Calculated properties

Compound  Symmetry  Method  Remark  Formation enthalpy [eV atom⁻¹]  experimental value
Heusler Ru₂TiSi  -  PBE0  -  -1.23  -
monoclinic KClO₃  P2₁/m  revPBE+D3  -  -0.77  formation enthalpy -397.7 kJ/mol (298.15 K, National Bureau of Standards evaluation of thermochemical measurements)
NdIr2  Fd-3m  r²SCAN+rVV10  -  -0.77  formation enthalpy -202.8 kJ/mol (powder, direct synthesis calorimetry)
half-Heusler LuPtBi  -  B3LYP  -  -1.20  -
AlBr₃  P2₁/c  optB88-vdW  -  -1.13  formation enthalpy -527.2 kJ/mol (298.15 K, evaluated thermochemical table)
Ag₈SnSe₆  Pmn2₁  optB86b-vdW  it relaxed far from the starting structure  -0.10  formation enthalpy -320 kJ/mol (from the EMF of concentration cells)
A15 Mo3Si  Pm-3n  PBE+D3  -  -0.38  formation enthalpy -0.3244 eV/atom (298 K, combustion calorimetry)
CsSbSe2  P21/c  r²SCAN-L  -  -0.82  -